Simulation summary

1. GeVTe6 (C2/m), (201) surface plane, outermost layer half a layer of Te, subsurface Te, Te, half a layer of Te and V: r²SCAN+rVV10 local magnetic moment of the topmost V atoms 1.41 Bohr magnetons
2. MgV4O10 (P-1), (001) surface plane, outermost layer half a layer of Mg, subsurface O: r²SCAN+U surface energy σ 0.83 J m-2
3. Na2Ir(OH)6 (P-1), (001) surface, ending in OH over Na, from the bulk band edges: HSE ionisation energy 4.17 eV
4. BaSF (C2/m): r²SCAN mean atomic volume 22.8 Å³ per atom [lab value: volume = 22.68 Å³/atom (293 K, diffraction)]